PBEsol predicts that trigonal Sc$_{2}$InGaN$_{4}$ (P3m1) (-0.8% axial strain in the [0001] direction) has a calculated smallest direct gap of 1.428 eV. HSE06 gives trigonal CaMg$_{2}$Sb$_{2}$ (P$\bar{3}$m1) a calculated smallest direct gap of 2.052 eV. LDA predicts that monoclinic Mg$_{2}$Zn$_{2}$SnPbO$_{8}$ (C2/m) has a calculated smallest direct gap of 1.348 eV. rVV10 gives Ba2AsPS6 (R3) (on the lattice of Ca2AsPS6) a calculated smallest direct gap of 1.301 eV. M06-SX predicts that Al3NAs2 (I-4m2) (+1.5% uniaxial strain along [110], other dimensions held) has a calculated smallest direct gap of 1.196 eV. TM predicts that monoclinic TlCdInI$_{2}$Br$_{4}$ (C2) has a calculated smallest direct gap of 2.239 eV. evGW0@PBEsol gives InAlB2P4 (Pmm2) (at 2.5 GPa) a calculated smallest direct gap of 1.093 eV. HSE06+D3 gives rhombohedral copper cyanide (R3m) (at the lattice parameters of AgCN) a calculated smallest direct gap of 4.691 eV. r2SCAN predicts that rhombohedral Zn$_{5}$SSe$_{4}$ (R3m) (+1.2% (11$\bar{2}$0) biaxial strain) has a calculated smallest direct gap of 1.747 eV. Experiment gives ZnS0.2Se0.8 (P63mc) a band gap of 2.84 eV (nanostructure, UV-vis absorption edge). HSE06 gives hexagonal AgCuCo$_{2}$O$_{4}$ (P$\bar{6}$m2) (at the lattice parameters of AgCuFe$_{2}$O$_{4}$) a calculated smallest direct gap of 2.971 eV. r2SCAN0 predicts that orthorhombic MgCu$_{2}$SiS$_{4}$ (Pmn2$_{1}$) (+0.5% (001) biaxial strain) has a calculated smallest direct gap of 4.052 eV. Measurements on unstrained MgCu2SiS4 (Pmn21) find an optical gap of 3.2 eV (at an unstated temperature, by diffuse reflectance). DD-RSH-CAM gives monoclinic calcium dioxide (C2/c) a calculated smallest direct gap of 7.969 eV.